| Formula | Symmetry | Method | Calculated band gap [eV] | lab value |
|---|---|---|---|---|
| Ag2BeSiTe4 | I-4, #82 | r2SCAN | 1.27 | - |
| SiSb | P-6m2, #187 | HSE06 | 1.60 | - |
| LiMn4N4 | I4/m, #87 | r2SCAN | 0.00 | - |
| cubic LiZnSb | - | HSE06 | 1.41 | - |
| MnSc2O4 | Fd-3m, #227 | r2SCAN | 2.75 | - |
| α-AlF3 | R-3c | HSE06 | 10.52 | band gap = 11.0 eV (approximate value) |
| CsNaZn3O4 | Cm | HSE06 | 3.13 | - |
| Rb2AgVSe4 | Fddd, #70 | HSE06 | 1.97 | - |
| Ca5Sb3 | P6_3/mcm, #193 | PBEsol | 0.00 | - |
| In2TeS2 | Cc, #9 | HSE06 | 1.00 | - |
| AgMgGaSe3 | Cm | r2SCAN | 0.74 | - |
| InAlO3 | P6_3/mmc, #194 | r2SCAN | 3.03 | - |
| Ta2SbO6F | Imma, #74 | HSE06 | 3.34 | - |
| C6O3N6 | P2_1, #4 | GW (G0W0@r2SCAN) | 5.35 | - |
| TaMn2B4 | Immm, #71 | r2SCAN | 0.00 | - |
| Na2AuBi2 | C2/m | HSE06 | 0.00 | - |
| Ba2CaSeO6 | Fm-3m, #225 | HSE06 | 4.26 | - |
| BiSiTe3 | P-31m, #162 | r2SCAN+rVV10 | 0.95 | BiSiTe3 (R-3): band gap = 0.25 eV (infrared absorption edge) |
| brownmillerite-type Sr2In2O5 | - | HSE06 | 2.31 | - |
| MoRu | Cmmm | r2SCAN | 0.00 | Mo0.5Ru0.5 (alloy): band gap = 0 eV (a metal, no gap) |
| Mn3Fe26 | R3m | r2SCAN | 0.00 | - |
| KLi2As | Pmmn, #59 | evGW0 | 2.04 | - |
| wolframite NiWO4 | - | HSE06 | 3.95 | band gap = 2.97 eV (wolframite) |
| YTiSbO6 | P312, #149 | r2SCAN | 3.40 | - |
| BiScO3 | C2/c | HSE06 | 3.84 | - |
| α-Ca3N2 | - | HSE06 | 2.05 | band gap = 1.55 eV (α, anti-bixbyite) |
| Ba5SrO6 | C2/m | HSE06 | 3.48 | - |
| BaCaMgP2 | Cmc21 | r2SCAN+rVV10 | 1.04 | - |
| ordered Ta0.75Nb0.25VO5 | Pm, #6 | GW (G0W0@HSE06) | 4.15 | - |
| ordered CdGe0.5Si0.5P2 | I-4, #82 | DD-r2SCANH with spin-orbit coupling | 2.11 | - |
| CdCr2Te4 | Fd-3m, #227 | r2SCAN | 0.16 | - |
| Ca2CdN | Cmcm | r2SCAN | 0.00 | - |